α-GeSe [Pnma] was studied in LDA, where its volume equals 21 Å³ per atom. When GeSe (Pnma) is measured, the volume is 22.57 Å³/atom (diffraction).
Al1 B4 N4 P1 [No. 8] (5 GPa) was studied in GFN1-xTB (tight binding), where its volume equals 10 Å³ per atom.